* Ag2CoSnS4 (I-4), temperature: 300: r²SCAN+rVV10 (remark: without scattering by spins) lattice thermal conductivity in its best direction at 300 K by the Boltzmann equation in r2SCAN 0.93 W/(m K), mean lattice thermal conductivity with one isotope of each element at 300 K by the Boltzmann equation in r2SCAN 0.89 W/(m K), lattice thermal conductivity along a at 300 K by the Boltzmann equation in r2SCAN 0.93 W/(m K), lattice thermal conductivity along b at 300 K by the Boltzmann equation in r2SCAN 0.93 W/(m K), lattice thermal conductivity along c at 300 K by the Boltzmann equation in r2SCAN 0.81 W/(m K)
* LiNbZn6 (Fm-3m): r2SCAN shear modulus 45.7 GPa, Young's modulus 119 GPa
* Cs2Pt3Se4 (Fmmm): HSE06 theoretical least direct gap 2.31 eV
* Sc3InO2(001) (Pmmn): r2SCAN work function 4.0 eV
* Al4As2S3 (P1): r²SCAN+rVV10 volume 22 Å³/atom
* Ca2VWO6 (P21/c): r²SCAN+U volume 12 Å³/atom
* LiLaYAuO6 (P21): r2SCAN formation energy -2.3 eV/atom
* S(01-12) (R-3): r²SCAN+rVV10 surface energy 0.2 J/m2
* ScHf4Tc3O (P4/mmm): r2SCAN net magnetic moment 0.0 μB/atom
* Fe3CoAs4 (Pm): r2SCAN volume 14 Å³/atom
* baddeleyite-type NbON (P21/c), temperature: 300: r2SCAN lattice thermal conductivity along c at 300 K by the Boltzmann equation in r2SCAN 19.35 W/(m K)
* Sc2Pd4SnGe (P4/mmm): PBEsol volume 16 Å³/atom
* Ti2TaNbO8 (P1), double counting: following, bands: r2scan, kelvin: 600, wavelength: 633: r²SCAN+DMFT at 600 K with no U on the anions reflectance at 633 nm by DMFT 14 %, absorption coefficient at 633 nm by DMFT 6.1 per μm, photon energy at which an insulator's absorption reaches 5 per μm by DMFT 1.1 eV, solar absorptance of an insulator's 200 nm film by DMFT 62 %
* Mg3AlHfTi3N8 (R-3m): r2SCAN density 5.64 g/cm³, energy above competing phases 69 meV/atom, cohesive energy 5.80 eV/atom, states at Fermi level 0.16 per eV per atom
* Mg2HgZnSb4 (Pc): r2SCAN bulk modulus 45 GPa
* HgCd3As2Br2 (P2/m): r²SCAN+rVV10 formation energy -0.5 eV/atom
* Si2ON2 (Imm2): r2SCAN formation energy -1.8 eV/atom; vs experiment: Si2ON2 (Cmc21): formation enthalpy = -888 kJ/mol (powder, 298.15 K, Knudsen-cell mass spectrometry)
* BaSnGeAs2 (P42mc): HSE06 net magnetic moment 0.0 μB/atom
* Ag2CdSnSe3S (Cm): r²SCAN+rVV10 with the gap of HSE06, with independent particles film's extinction coefficient k at 365 nm 0.54, film's refractive index n at 365 nm 2.73
* marcasite-type RuP2 (Pnnm): perturbation theory (r²SCAN) electronic permittivity, as AMSET was given it 17.4
* LuRuSi3 (P2/m): r2SCAN shear modulus 67 GPa, Young's modulus 171 GPa
* Ti2TaB4 (Imm2): r2SCAN shear modulus 234 GPa, Young's modulus 539 GPa
* Zn12GaAl3Sb8Te10(011) (P1): r²SCAN+rVV10 (remark: may be polar) surface energy 0.5 J/m2
* SrGe2As2 (P42mc), temperature: 300, bands: hse06, carriers: holes, doping: 19: derived from AMSET without the carriers' screening of phonons (r²SCAN's bands fitted to HSE06's, with spin-orbit coupling), and from the phonons' Boltzmann equation (r²SCAN) peak figure of merit with holes at 300 K for the calculated lattice 0.09